Relaxed structures from a DFT study of Cd on Nb's site in LiNbO3 (R3c)

They can include metastable forms and reference structures, such as a clean host or a free molecule. Learned potentials proposed many of the starting structures, and made any amorphous part.

A periodic cell (CdLi16Nb15O48, charge -1, net moment 2 μB), relaxed in HSE06 with forces of up to 0.11 eV/Å left:
80
Lattice="-5.1376 -8.8986 0 -10.2753 0 0 -5.1376 -2.9662 -9.2559" pbc="T T T"
Li -15.421 -11.853 -9.244
Li -10.299 -11.847 -9.211
Nb -12.882 -10.386 -8.566
Nb -10.292 -5.922 -8.56
Nb -17.969 -10.357 -8.535
Nb -15.381 -5.938 -8.536
O -9.337 -10.409 -7.785
O -14.62 -4.483 -7.8
O -6.831 -2.859 -7.809
O -14.517 -10.59 -7.674
O -12.187 -8.885 -7.665
O -17.312 -8.817 -7.668
O -14.389 -7.287 -7.667
O -9.231 -7.202 -7.677
O -11.891 -6.176 -7.656
O -9.657 -4.387 -7.7
O -6.737 -6.093 -7.612
O -11.854 -2.786 -7.637
Li -10.227 -8.817 -7.055
Li -7.767 -4.406 -7.055
Li -15.408 -8.921 -6.969
Li -12.85 -4.413 -6.898
Cd -5.112 -2.951 -6.339
Nb -12.857 -7.454 -6.247
Nb -7.697 -7.419 -6.235
Nb -10.273 -2.987 -6.225
O -13.865 -8.744 -5.354
O -8.721 -8.713 -5.375
O -11.197 -7.706 -5.358
O -8.609 -3.211 -5.387
O -16.034 -10.364 -5.328
O -16.342 -7.658 -5.337
O -13.434 -5.951 -5.339
O -8.301 -5.882 -5.329
O -11.193 -4.331 -5.346
O -13.538 -3.219 -5.272
O -11.156 -10.203 -5.218
O -6.126 -4.581 -5.246
Li -15.309 -6.045 -4.582
Li -10.352 -5.919 -4.57
Li -7.837 -1.536 -4.608
Li -2.598 -1.507 -4.644
Nb -12.884 -4.359 -3.955
Nb -15.434 -8.908 -3.925
Nb -10.279 -8.841 -3.854
Nb -7.743 -4.475 -3.866
O -14.807 -7.37 -3.06
O -11.782 -5.769 -3.058
O -4.236 -4.682 -3.059
O -7.023 -2.907 -3.124
O -9.237 -1.3 -3.055
O -4.15 -1.331 -3.093
O -6.777 -9.133 -3.043
O -9.59 -7.324 -3.047
O -9.376 -4.609 -3.015
O -12.177 -2.94 -2.953
O -11.877 -9.028 -2.918
O -6.777 -5.755 -2.925
Li -12.829 -7.334 -2.321
Li -10.28 -2.959 -2.265
Li -5.14 -2.965 -2.321
Li -7.739 -7.378 -2.229
Nb -10.344 -5.905 -1.622
Nb -5.136 -5.937 -1.596
Nb -7.721 -1.461 -1.599
Nb -2.557 -1.485 -1.599
O -8.385 -8.847 -0.794
O -13.747 -6.131 -0.777
O -8.704 -2.827 -0.795
O -13.49 -8.878 -0.702
O -11.289 -7.246 -0.729
O -6.137 -7.249 -0.743
O -8.672 -6.146 -0.747
O -10.935 -4.394 -0.712
O -5.758 -4.412 -0.708
O -3.585 -2.787 -0.735
O -11.218 -1.684 -0.71
O -6.079 -1.72 -0.726
Li -7.717 -4.494 -0.038
Li -2.578 -4.424 -0.009

A periodic cell (CdLi16Nb15O48, charge -2, net moment 1 μB), relaxed in HSE06 with forces of up to 0.12 eV/Å left:
80
Lattice="-5.1376 -8.8986 0 -10.2753 0 0 -5.1376 -2.9662 -9.2559" pbc="T T T"
Li -7.704 -7.406 -9.247
Li -5.134 -2.934 -9.15
Nb -17.952 -10.354 -8.562
Nb -12.875 -10.393 -8.558
Nb -15.399 -5.949 -8.532
Nb -10.275 -5.911 -8.546
O -9.32 -10.453 -7.797
O -14.639 -4.498 -7.782
O -6.821 -2.855 -7.799
O -14.517 -10.59 -7.675
O -12.19 -8.886 -7.657
O -17.313 -8.837 -7.668
O -14.398 -7.294 -7.668
O -9.247 -7.238 -7.692
O -11.891 -6.176 -7.653
O -9.63 -4.41 -7.669
O -11.834 -2.795 -7.667
O -6.762 -6.143 -7.631
Li -15.426 -8.918 -6.964
Li -10.228 -8.892 -7.046
Li -12.852 -4.393 -6.899
Li -7.62 -4.434 -6.901
Cd -5.115 -2.98 -6.286
Nb -12.858 -7.436 -6.241
Nb -7.746 -7.414 -6.219
Nb -10.279 -2.981 -6.224
O -8.742 -8.768 -5.387
O -13.88 -8.734 -5.355
O -11.2 -4.329 -5.357
O -16.05 -10.354 -5.337
O -11.18 -10.169 -5.255
O -11.218 -7.702 -5.341
O -16.375 -7.644 -5.322
O -8.427 -5.961 -5.325
O -13.465 -5.941 -5.347
O -6.286 -4.489 -5.28
O -13.517 -3.213 -5.274
O -8.65 -3.168 -5.343
Li -12.864 -1.502 -4.674
Li -5.162 -5.93 -4.63
Li -7.853 -1.493 -4.584
Li -10.278 -5.854 -4.548
Nb -7.596 -4.44 -3.952
Nb -15.433 -8.881 -3.924
Nb -10.277 -8.862 -3.856
Nb -12.877 -4.364 -3.947
O -11.786 -5.77 -3.078
O -4.159 -1.355 -3.087
O -9.248 -1.292 -3.058
O -6.781 -9.13 -3.037
O -14.792 -7.376 -3.044
O -9.577 -7.373 -3.029
O -6.727 -5.775 -2.95
O -9.345 -4.677 -3.048
O -4.218 -4.669 -3.042
O -7.043 -2.887 -3.046
O -11.879 -9.039 -2.919
O -12.161 -2.943 -2.945
Li -12.779 -7.327 -2.288
Li -10.221 -3.002 -2.339
Li -5.132 -2.964 -2.295
Li -7.724 -7.371 -2.238
Nb -10.285 -5.859 -1.673
Nb -5.139 -5.934 -1.599
Nb -7.721 -1.47 -1.595
Nb -2.546 -1.484 -1.597
O -8.384 -8.85 -0.789
O -11.283 -7.212 -0.764
O -13.748 -6.119 -0.773
O -8.712 -2.824 -0.778
O -13.491 -8.871 -0.715
O -6.133 -7.246 -0.731
O -8.652 -6.145 -0.74
O -10.921 -4.38 -0.729
O -5.764 -4.408 -0.713
O -3.588 -2.784 -0.732
O -11.226 -1.672 -0.689
O -6.082 -1.707 -0.697
Li -10.298 -8.843 -0.015
Li -7.709 -4.488 -0.039

A periodic cell (CdLi16Nb15O48, charge -2, net moment 1 μB), relaxed in DD-RSH-CAM with forces of up to 0.19 eV/Å left:
80
Lattice="-5.1376 -8.8986 0 -10.2753 0 0 -5.1376 -2.9662 -9.2559" pbc="T T T"
Li -10.269 -11.83 -9.17
Nb -12.882 -10.392 -8.561
Nb -17.95 -10.347 -8.566
Nb -15.395 -5.967 -8.542
Nb -10.273 -5.916 -8.54
O -9.311 -10.462 -7.809
O -14.636 -4.512 -7.81
O -6.822 -2.845 -7.817
O -14.508 -10.601 -7.674
O -17.329 -8.838 -7.668
O -14.393 -7.284 -7.665
O -9.241 -7.218 -7.683
O -9.655 -4.414 -7.662
O -11.829 -2.771 -7.664
O -12.211 -8.895 -7.645
O -11.878 -6.193 -7.648
O -6.742 -6.155 -7.626
Li -15.428 -8.919 -6.966
Li -10.242 -8.916 -7.027
Li -12.845 -4.391 -6.904
Li -7.619 -4.435 -6.903
Cd -5.104 -3.018 -6.329
Nb -12.853 -7.434 -6.234
Nb -7.744 -7.416 -6.218
Nb -10.276 -2.976 -6.221
O -8.748 -8.754 -5.381
O -11.201 -4.306 -5.352
O -16.034 -10.354 -5.334
O -13.879 -8.716 -5.344
O -16.389 -7.658 -5.318
O -11.227 -7.707 -5.342
O -8.411 -5.969 -5.322
O -13.452 -5.942 -5.344
O -6.301 -4.48 -5.266
O -13.521 -3.228 -5.261
O -8.66 -3.172 -5.339
O -11.165 -10.21 -5.238
Li -12.86 -1.504 -4.683
Li -10.275 -5.85 -4.553
Li -5.169 -5.929 -4.637
Li -7.854 -1.488 -4.583
Nb -15.433 -8.883 -3.922
Nb -10.278 -8.85 -3.855
Nb -12.881 -4.361 -3.943
Nb -7.598 -4.436 -3.949
O -11.776 -5.754 -3.074
O -4.164 -1.327 -3.084
O -6.769 -9.141 -3.034
O -14.817 -7.377 -3.04
O -9.594 -7.364 -3.029
O -9.339 -4.687 -3.043
O -4.208 -4.678 -3.038
O -7.062 -2.887 -3.045
O -9.25 -1.274 -3.05
O -11.869 -9.052 -2.924
O -6.723 -5.75 -2.94
O -12.188 -2.942 -2.94
Li -10.227 -3.001 -2.353
Li -7.722 -7.366 -2.252
Li -12.784 -7.326 -2.3
Li -5.136 -2.961 -2.298
Nb -10.284 -5.857 -1.677
Nb -5.137 -5.927 -1.596
Nb -7.717 -1.476 -1.591
Nb -2.547 -1.485 -1.594
O -8.368 -8.847 -0.794
O -11.288 -7.193 -0.764
O -13.755 -6.129 -0.776
O -8.713 -2.817 -0.786
O -13.462 -8.874 -0.716
O -6.139 -7.217 -0.727
O -8.663 -6.155 -0.739
O -10.902 -4.38 -0.729
O -5.742 -4.407 -0.709
O -3.593 -2.762 -0.722
O -11.243 -1.689 -0.691
O -6.096 -1.722 -0.692
Li -10.302 -8.845 -0.022
Li -7.703 -4.496 -0.038
Li -12.835 -4.437 -0.001

A periodic cell (CdLi16Nb15O48, charge +2, atomic moments summing to 0.9 μB), relaxed in r2SCAN with forces of up to 0.67 eV/Å left:
80
Lattice="-5.1376 -8.8986 0 -10.2753 0 0 -5.1376 -2.9662 -9.2559" pbc="T T T"
Nb -17.932 -10.376 -8.584
Nb -15.402 -5.957 -8.591
Nb -10.22 -5.934 -8.569
Nb -12.821 -10.421 -8.512
O -11.933 -6.231 -7.751
O -14.446 -4.58 -7.816
O -6.898 -3.011 -7.793
O -14.551 -10.577 -7.692
O -9.323 -10.564 -7.734
O -17.289 -8.842 -7.655
O -14.427 -7.398 -7.696
O -9.223 -7.3 -7.705
O -11.826 -2.869 -7.722
O -6.759 -6.106 -7.637
O -9.617 -4.442 -7.604
O -12.092 -8.987 -7.465
Li -10.162 -8.92 -7.268
Li -12.655 -4.532 -7.136
Li -15.46 -8.947 -6.97
Li -7.732 -4.497 -6.86
Cd -5.136 -3.197 -6.518
Nb -12.981 -7.401 -6.361
Nb -10.281 -2.907 -6.278
Nb -7.69 -7.417 -6.245
O -16.074 -10.267 -5.386
O -11.199 -7.329 -5.376
O -8.445 -5.932 -5.364
O -13.569 -5.815 -5.406
O -11.488 -4.193 -5.398
O -13.786 -8.761 -5.321
O -8.767 -8.783 -5.328
O -16.31 -7.606 -5.333
O -6.244 -4.498 -5.272
O -8.69 -3.186 -5.314
O -5.499 -1.621 -4.922
Li -10.227 -5.593 -4.749
Li -17.807 -10.165 -4.591
Li -5.156 -5.929 -4.598
Li -7.855 -1.566 -4.508
Nb -10.401 -8.428 -4.077
O -4.571 -2.198 -4.071
Nb -7.593 -4.51 -3.95
Nb -15.382 -8.88 -3.925
Nb -12.81 -4.62 -3.871
O -12.341 -2.881 -3.163
O -11.911 -9.052 -3.11
O -6.817 -9.136 -3.06
O -9.435 -4.717 -3.091
O -4.265 -4.665 -3.082
O -9.266 -1.362 -3.065
O -4.296 -1.3 -3.075
O -14.692 -7.371 -3.031
O -11.846 -5.913 -3.022
O -6.729 -5.885 -2.953
O -7.03 -2.918 -3.045
O -9.478 -7.349 -2.938
Li -10.189 -3.024 -2.433
Li -12.822 -7.459 -2.202
Li -7.645 -7.486 -2.237
Li -5.249 -3.164 -2.15
Nb -5.133 -5.987 -1.596
Nb -10.167 -5.857 -1.561
Nb -7.684 -1.521 -1.628
Nb -2.458 -1.519 -1.572
O -8.408 -8.888 -0.831
O -13.473 -8.845 -0.79
O -11.228 -7.255 -0.768
O -10.997 -4.348 -0.777
O -8.686 -2.899 -0.808
O -3.541 -2.859 -0.762
O -6.114 -7.335 -0.676
O -13.72 -6.12 -0.741
O -8.545 -6.074 -0.652
O -5.777 -4.429 -0.736
O -6.001 -1.699 -0.749
O -11.091 -1.639 -0.716
Li -15.308 -8.867 -0.059
Li -10.277 -8.877 -0.099
Li -7.628 -4.408 -0.102
Li -12.847 -4.488 0
